Calculated properties

ordered Mg0.5Zn0.5Te (space group P3m1) / GGA-PBEsol (remark: doubtful) / volume: 31 Å³/atom
BN (space group P-6m2), -2% biaxial strain in the (0001) plane / GFN1-xTB (tight binding) / volume: 9 Å³/atom; vs experimental value: unstrained BN (F-43m): volume 5.91 Å³/atom (diffraction)
ordered Ga0.5Al0.5P (space group P3m1), at 4 GPa / PET-OMAD-S+D3(BJ) (machine-learned potential) / volume: 19 Å³/atom
NaN3 (space group R-3m), +1.6% biaxial strain in the (0001) plane / DFT-LDA / volume: 14 Å³/atom
zinc-blende GaSb (space group F-43m) / PW91 / volume: 30 Å³/atom
L12 Pt3Sn (space group Pm-3m) / PET-OMAD-S (machine-learned potential) / volume: 16 Å³/atom; vs experimental value: volume 16.00 Å³/atom (diffraction)
NiMo (space group Pm-3m) / SevenNet-0 (machine-learned potential) / volume: 13 Å³/atom
HfZr3Al2C2 (space group P3m1) / GGA-PBEsol / volume: 17 Å³/atom
LuAuGe (space group P6_3mc), at 4 GPa / GGA-PBEsol / volume: 19 Å³/atom; vs experimental value: LuAuGe (P63mc) at ambient pressure: volume 19.68 Å³/atom (diffraction)
ordered W0.5Mo0.5N (space group P3m1) / PET-OMat-S (machine-learned potential) / volume: 12 Å³/atom
rock-salt magnesium sulfide (space group Fm-3m), at 5 GPa / GGA-PBE / volume: 17 Å³/atom; vs experimental value: MgS (Fm-3m) at ambient pressure: volume 17.61 Å³/atom (diffraction)
O3-NaScO2 (space group R-3m) / DFT-LDA / volume: 11 Å³/atom; vs experimental value: volume 11.77 Å³/atom (diffraction)
lead fluoride (space group Fm-3m), at 20 GPa / r²SCAN / volume: 15 Å³/atom; vs experimental value: PbF2 (Fm-3m) at ambient pressure: volume 17.46 Å³/atom (diffraction)
LaIn3 (space group Pm-3m), +1.5% axial strain in the [110] direction / PBE+D3(BJ) / volume: 27 Å³/atom
AlB2-type MgB2 (space group P6/mmm) / GGA-PBEsol / volume: 9 Å³/atom; vs experimental value: volume 9.68 Å³/atom (diffraction)
TiTaCN (space group P4/mmm) / PET-OMAD-S (machine-learned potential) / volume: 10 Å³/atom
LiCu2Al (space group Fm-3m) / DFT-LDA / volume: 12 Å³/atom
AlB2-type yttrium diboride, +2% axial strain in the [11-20] direction / DFT-LDA / volume: 12 Å³/atom; vs experimental value: unstrained YB2 (P6/mmm): volume 12.12 Å³/atom (diffraction)
Zr3NbN4 (space group Pm-3m) / GGA-PBEsol / volume: 11 Å³/atom
PdTe2 (space group P-3m1), -2.4% biaxial strain in the (0001) plane / RPBE / volume: 25 Å³/atom; vs experimental value: unstrained PdTe2 (P-3m1): volume 23.90 Å³/atom (113 K, diffraction)
LaB6 (space group Pm-3m), +1% uniaxial strain along [001] / GGA-PBEsol / volume: 10 Å³/atom; vs experimental value: unstrained LaB6 (Pm-3m): volume 10.26 Å³/atom (diffraction)
Sr-122 (space group Fmmm) / DFT-LDA / volume: 17 Å³/atom; vs experimental value: volume 18.92 Å³/atom (diffraction)
HfTi2C3 (space group P-3m1) / GGA-PBEsol / volume: 11 Å³/atom
Ca3BN3 (space group P4/mmm), -3.6% biaxial strain in the (001) plane / GGA-PBE / volume: 14 Å³/atom; vs experimental value: unstrained Ca3BN3 (P4/mmm): volume 14.78 Å³/atom (diffraction)
face-centered cubic iridium / revPBE / volume: 15 Å³/atom; vs experimental value: volume 14.15 Å³/atom (diffraction)
delafossite copper aluminum oxide (space group R-3m) / vdW-DF-cx / volume: 10 Å³/atom; vs experimental value: volume 10.04 Å³/atom (diffraction)
sodium iodide (space group Fm-3m) / GGA-PBE / volume: 35 Å³/atom; vs experimental value: volume 33.90 Å³/atom (diffraction)
Li3AgBr4 (space group Pm-3m) / GGA-PBEsol / volume: 21 Å³/atom
thallium bismuth sulfide (space group R-3m) / PET-OMAD-S (machine-learned potential) / volume: 26 Å³/atom; vs experimental value: volume 26.59 Å³/atom (295 K, diffraction)
TiNbMoRh (space group F-43m) / GGA-PBEsol / volume: 15 Å³/atom
TaSi2C3 (space group P3m1) / r2SCAN+SOC / volume: 12 Å³/atom
ordered Ge0.75Si0.25 (space group P-4m2), +1.5% axial strain in the [001] direction / GFN1-xTB (tight binding) / volume: 24 Å³/atom